Calculated properties

| Formula | Space group | Method | Result | expt. |
|---|---|---|---|---|
| MgNi3O4 | Pm-3m | r²SCAN+U | atomic volume 9.2 Å³/atom | - |
| KScV3O5 | Pm | HSE06 | atomic volume 11.4 Å³/atom | - |
| hexagonal GaPtMn | P63/mmc | PBE | atomic volume 15.1 Å³/atom | volume = 15.08 Å³/atom (diffraction) |
| SmSCl | Pmmn | PBE | atomic volume 32.0 Å³/atom | - |
| ReMnSr2O6 | R-3 | r²SCAN+U | density ρ 6.66 g/cc; DOS at the Fermi level 0.263 per eV per atom | - |
| BiTeI | Pnma | r²SCAN with spin-orbit coupling | electronic band gap E_g at the r²SCAN+SOC level 0.59 eV | BiTeI (P3m1): optical gap = 0.39 eV (295 K, absorption) |
| SnMn2O6 | P42/mnm | r²SCAN+U | calculated E_g 1.12 eV | - |
| InFeZnO4 | P2/m | r²SCAN+U+rVV10 | enthalpy of formation -1.79 eV atom⁻¹ | - |